Computed values

r2SCAN+rVV10 gives orthorhombic PbCsCl2F (Amm2) an enthalpy of formation of -2.12 eV atom⁻¹.
r²SCAN gives CeThRh2Sb2 (P-4m2) a mean atomic volume of 24.5 A^3/atom.
r²SCAN gives RbLiO (Cmce) a calculated density of 3.68 g cm⁻³ and an atomisation energy per atom of 3.24 eV atom⁻¹.
GGA-PBEsol predicts that cubic SnCdAu (F-43m) has a phonon-limited resistivity along the most conductive direction at 300 K of 8.14 micro-ohm cm, a ρ_max/ρ_min over crystal directions of 1.00, a resistivity due to phonon scattering at 77 K, calculated with Ziman's formula of 1.70 micro-ohm cm, a phonon-limited (1/ρ)(dρ/dT) at T = 300 K of 0.34 % per K, a Drude relaxation time at 300 K of 13.3 fs and a plasma frequency (PBEsol) of 6.73 eV.
PBE, from the optical spectrum gives Li2Pd2Sn (R-3m) (wavelength: 633, thickness: 10) a conduction-electron plasma energy of 6.10 eV.
r²SCAN predicts that hexagonal NaI (sodium iodide) (P63/mmc) has a magnetic moment per atom of 0.00 μB per atom.
r2SCAN+rVV10 gives PbGa2S4 (I4) a magnetic moment per atom of 0.00 μB per atom.
Measurements on Al2O3 (corundum, R-3c) find a highest zone-centre phonon of 751 cm⁻¹ (ceramic, Raman backscattering). r²SCAN predicts that θ-aluminium oxide (remark: without LO-TO splitting) has a highest phonon wavenumber at q = 0 (without LO–TO splitting) of 843 1/cm.